Calculated properties

At the rev-vdW-DF2 level, ordered PdTe$_{0.5}$Se$_{1.5}$ (Pc) (+0.75% biaxial strain in the (010) plane) shows a DOS within ~0.4 eV of E$_{F}$ of 0.580 states/eV per atom, an E(ε) − E(0) of 0.521 meV atom⁻¹ and a mean in-plane stress σ$_{∥}$ (positive = tensile) of 0.660 GPa. At the EAM (force field) level, Co2Pt3Ni3 (Cm) shows a softest optical mode frequency at q = 0 (negative if unstable) of 59.71 cm-1. At the MS0 level, CaMgO2 (Pmmn) shows a reciprocal of the direction-averaged inverse hole effective mass of 0.959 m_e. According to DFT-r2SCAN, GaFeLa$_{3}$S$_{7}$ (P6$_{3}$) (spins alternating (0001) planes) has a DOS within ~0.4 eV of E$_{F}$ of 0.222 states/eV per atom and a highest spin magnetic moment among all atomic sites of 3.269 μB. According to DFT-r2SCAN, CO$_{2}$ (Fm$\bar{3}$m) has a DOS within ~0.4 eV of E$_{F}$ of 0.625 states/eV per atom. At the DFT-PBEsol level, Zn$_{2}$PbTl$_{2}$S$_{4}$ (C2/m) shows an enthalpy of formation of -0.52 eV atom⁻¹. At the PET-OMat-S (machine-learned potential) level, Co4RuAl3 (P4mm) shows a cell volume per atom of 12.4 A^3/atom. According to BEEF-vdW, Rb2SiH5F (I4mm) has a cell volume per atom of 16.6 A^3/atom. According to DFT-PBEsol, a 2D slab of ScSbSe$_{3}$ (-0.8% biaxial strain in its plane) has a theoretical direct gap E$_{g}$,dir of 1.417 eV. According to DFT-PBEsol, AlRhNbLi (F$\bar{4}$3m) has a softest optical mode frequency at q = 0 (negative if unstable) of 213.0 cm-1. At the DFT-r2SCAN level, GaNb$_{2}$C (R$\bar{3}$m) shows a bulk elastic modulus of 176 GPa. According to r2SCAN+D3(BJ), KrF$_{2}$ (I4/mmm) (at 4 GPa) has a unit-cell parameter a of 3.819 Å, a c-axis length of 6.355 Å, a density of 4.364 g/cm³, an average nearest-neighbor distance of 1.893 Å and a minimum Kr–neighbor distance d$_{min}$ of 1.893 Å. In experiments on KrF2 (solid) at ambient pressure, the density is 3.24 g/cm³ (tetragonal, calculated from lattice constants, X-ray). According to WC, Mo$_{4}$TaTi (F$\bar{4}$3m) has a DOS within ~0.2 eV of E$_{F}$ of 0.733 states/eV per atom. According to HSE06+D3, FeO$_{4}$ (I$\bar{4}$2m) has a bulk elastic modulus of 5 GPa. At the PBEsol+SOC level, fct PtCo (-0.5% uniaxial strain along [001]) shows a DOS within ~0.2 eV of E$_{F}$ of 1.143 states/eV per atom, a highest spin magnetic moment among all atomic sites of 1.765 μB and a magnitude of the largest atomic orbital magnetic moment of 0.089 μB. In the lab, PtCo (P4/mmm) shows an ordered moment of 1.7 μB (for Co, on a powder). According to DFT-r2SCAN, Sr2LaSnO (P4/mmm) (remark: without LO-TO splitting) has a top zone-centre optical mode of 313 cm-1. According to MACE-MPA-0 (machine-learned potential), RuV$_{7}$ (Im$\bar{3}$m) has a VRH shear modulus G of 65.14 GPa, a Young's modulus (Voigt–Reuss–Hill average) of 176.9 GPa, an elastic tensor component C$_{11}$ of 323.9 GPa, an elastic tensor component C$_{12}$ of 148.6 GPa, an elastic tensor component C$_{44}$ of 53.31 GPa and a ν$_{H}$ of 0.358. At the PET-OMat-S (machine-learned potential) level, AuBaP (P$\bar{6}$m2) shows a softest optical mode frequency at q = 0 (negative if unstable) of 40.51 cm-1. According to DFT-PBEsol, ordered AlAs$_{0.75}$Sb$_{0.25}$ (R3m) (+2% uniaxial strain along [0001]) has an electron effective mass m* of 0.32 m_e. At the DFT-r2SCAN level, Zn$_{2}$PbHgTe$_{4}$ (C2/m) shows a density of 7.985 g/cm³, an average nearest-neighbor distance of 2.924 Å, a unit-cell parameter a of 14.35 Å, a unit cell dimension b of 4.229 Å, a c-axis length of 7.292 Å and a lattice parameter β (conventional cell) of 99.71 °. According to DFT-HSE06, hcp Ru has a cell volume per atom of 13.2 A^3/atom. Measurements on it find a volume of 13.55 Å³/atom (diffraction). At the DFT-r2SCAN level, Hf2RuGe2 (P4/mbm) shows an enthalpy of formation of -0.73 eV atom⁻¹. At the DFT (LDA) level, GaAlNSb (P3m1) shows a DOS within ~0.2 eV of E$_{F}$ of 0.229 states/eV per atom. According to DFT-PBEsol, InRu$_{2}$Ta (Fm$\bar{3}$m) (+6.75% shear strain between [110] and [001]) (remark: doubtful: the average over energy may be far from the value at the Fermi level itself, and can even change the other way) has a DOS within ~0.2 eV of E$_{F}$ of 0.120 states/eV per atom.